Calculated properties

ordered In$_{0.5}$Ga$_{0.5}$P$_{0.5}$Sb$_{0.5}$ (space group R3m, rhombohedral), +3.6% strain applied along the [0001] axis / r2SCAN meta-GGA / cell volume per atom 28.0 Å³/atom
GeHg$_{2}$Te$_{4}$ (space group I-4, tetragonal) / vdW-DF3-opt1 / calculated bandgap 0.00 eV; vs measured: band gap = 0.4 eV (polycrystal, Goldsmid-Sharp estimate from the measured Seebeck maximum)
CuNi (space group Amm2, orthorhombic), lattice fixed to that of RhCu / r2SCAN meta-GGA / total magnetic moment per atom 0.25 μ_B/atom
ordered Cs$_{0.5}$Rb$_{1.5}$Te (space group P-4m2, tetragonal) / SevenNet-l3i5+D3(BJ) (machine-learned potential) / cell volume per atom 52.3 Å³/atom
Mg2Zn2Se3Te (space group Cm) / r2SCAN meta-GGA / electron effective mass m* 0.16 mₑ
AgAlO$_{8}$Se$_{2}$ (space group C2/m, monoclinic) / TASK (remark: doubtful) / directional harmonic mean hole mass ⟨1/m$_{h}$*⟩⁻¹ 6.382 mₑ
Al$_{6}$HfOs$_{3}$Ti$_{2}$ (space group Imm2, orthorhombic) / vdW-DF3-opt1 / calculated bandgap 0.14 eV
Ag$_{2}$As$_{2}$LaSr (space group P-3m1, trigonal) / PET-OMat-S (machine-learned potential) / cell volume per atom 24.9 Å³/atom
Ag$_{4}$PdSr (space group P-6m2, hexagonal), -3% biaxial strain in (10-10), no Poisson relaxation / DFT (PBEsol) / density of states within about 0.2 eV of the Fermi energy 0.271 states/eV per atom / strain-induced change in total energy 26.93 meV per atom / mean in-plane stress (negative in compression) -7.736 GPa
Ta2ZrTiSi2 (space group C2/m) / r2SCAN-L / cell volume per atom 16.6 Å³/atom
Ca4PBiBrCl (space group P2/m) / SevenNet-0+D3(BJ) (machine-learned potential) / cell volume per atom 28.2 Å³/atom
Ba$_{2}$GeZn (space group Fm-3m, cubic) / HSE06 hybrid DFT / VRH shear modulus G 20.67 GPa / VRH Young's modulus 49.58 GPa / second-order elastic constant C$_{11}$ 51.01 GPa / second-order elastic constant C$_{12}$ 15.70 GPa / second-order elastic constant C$_{44}$ 22.97 GPa / Poisson's ratio (Voigt–Reuss–Hill average) 0.199
ordered PdAl$_{0.5}$Ga$_{0.5}$ (space group P4/mmm, tetragonal) / HSE06 hybrid DFT / cell volume per atom 14.4 Å³/atom
AlBiGaSb (space group Cc, monoclinic) / r2SCAN meta-GGA / enthalpy of formation -0.13 eV per atom
RbSe$_{4}$TlY$_{2}$ (space group P-6m2, hexagonal) / SCAN (remark: doubtful: it includes the strain energy of another functional's geometry) / enthalpy of formation -1.79 eV per atom
As$_{2}$BaP (space group C2/m, monoclinic) / DFT (PBEsol) / calculated bandgap 0.17 eV
ordered RaSr$_{0.5}$Ca$_{0.5}$Br$_{4}$ (space group C2/m, monoclinic), +2% strain applied along the [010] axis / PET-MAD-S 1.6 (machine-learned potential) / cell volume per atom 36.6 Å³/atom
Ga$_{2}$O$_{3}$ (gallium oxide) (space group Pnma, orthorhombic), lattice fixed to that of Sc$_{2}$O$_{3}$ / DFT (PBEsol) (remark: doubtful: the cells may differ in a second way, such as a distortion that only some of them made, so their differences needn't come from the stated change) / direction-averaged optical dielectric constant 5.054; vs measured: unstrained Ga2O3 (β, C2/m): electronic permittivity = 3.53
GaNRhSr$_{2}$ (space group P4/mmm, tetragonal) / optB88-vdW (remark: doubtful: it includes the strain energy of another functional's geometry) / enthalpy of formation -0.60 eV per atom
MoNiSi$_{3}$Zr (space group Amm2, orthorhombic) / HSEsol / bulk modulus 170 GPa
zinc-blende AlP (space group F-43m), +1% biaxial strain in the (110) plane, other dimensions held / HSE06 hybrid DFT / calculated bandgap 2.31 eV; vs measured: unstrained AlP (F-43m): band gap = 2.42 eV (298 K)
CMo$_{2}$N$_{2}$Ti (space group Cm, monoclinic) / SevenNet-l3i5 (machine-learned potential) / cell volume per atom 10.2 Å³/atom
ordered In$_{0.5}$Al$_{1.5}$NAs (space group P3m1, trigonal), 10 GPa / r2SCAN meta-GGA / ΔV/V -7.902 %
Al5AsSb4 (space group R3m), +3% uniaxial strain along [1-100], other dimensions held / HSE06 hybrid DFT / average nearest-neighbor distance 2.624 Å / minimum first-shell coordination distance d$_{min}$ of As 2.482 Å / maximum first-shell As–neighbour separation r$_{max}$ 2.644 Å
ordered La$_{3}$AsSe$_{1.5}$S$_{0.5}$ (space group C2, monoclinic), lattice fixed to that of La$_{6}$P$_{2}$Se$_{3}$S / r2SCAN meta-GGA / average nearest-neighbor distance 2.994 Å / mean distance d$_{avg}$ of the 6 nearest atoms from the As site 3.011 Å
AuZn$_{5}$ (space group P-62m, hexagonal) / PBEsol+SOC / density of states within about 0.2 eV of the Fermi energy 0.174 states/eV per atom
Nb4CN3 (space group P2/m) / DFT (PBEsol) / density of states within about 0.2 eV of the Fermi energy 0.324 states/eV per atom / VRH shear modulus G 201.1 GPa / VRH Young's modulus 502.5 GPa / Poisson's ratio (Voigt–Reuss–Hill average) 0.250 / aggregate compressional wave velocity V$_{P}$ 8.481 km/s / polycrystalline shear wave velocity 4.899 km/s
Ni$_{2}$SrZn$_{2}$ (space group Fmmm, orthorhombic) / BEEF-vdW / calculated bandgap 0.00 eV
Cd4MgSe5 (space group I-4m2) / DFT (PBEsol) / lowest zone-centre optic mode frequency (negative when imaginary) 34.15 cm⁻¹
ordered Mg$_{0.5}$Cd$_{0.5}$S$_{0.5}$Te$_{0.5}$ (space group P3m1, trigonal), +1% strain applied along the [0001] axis / r2SCAN meta-GGA / strain-induced change in total energy 0.535 meV per atom / stress along the uniaxial loading direction (positive for tension) 0.594 GPa
pyrochlore-type indium disilicate / WC (remark: doubtful: it includes the strain energy of another functional's geometry) / enthalpy of formation -2.23 eV per atom
MgP2 (space group I4122) / r2SCAN meta-GGA / enthalpy of formation -0.47 eV per atom